Simulation summary

r²SCAN predicts that In₂Ru₃Ta in P4/mmm, tetragonal has a formation enthalpy of -0.28 eV per atom.
GGA-PBEsol predicts that CuIrW in P4/nmm, tetragonal has a formation enthalpy of -0.02 eV per atom.
PET-OMat-S (machine-learned potential) gives Ga₂La in Fd3̄m, cubic a formation enthalpy of -0.60 eV per atom. Experimentally, Ga2La (P6/mmm) has a formation enthalpy of -207.6 kJ/mol (298 K, direct synthesis calorimetry).
r2SCAN+D3(BJ)-ATM predicts that Hg₃STeSe in Cc, monoclinic has a formation enthalpy of -0.22 eV per atom.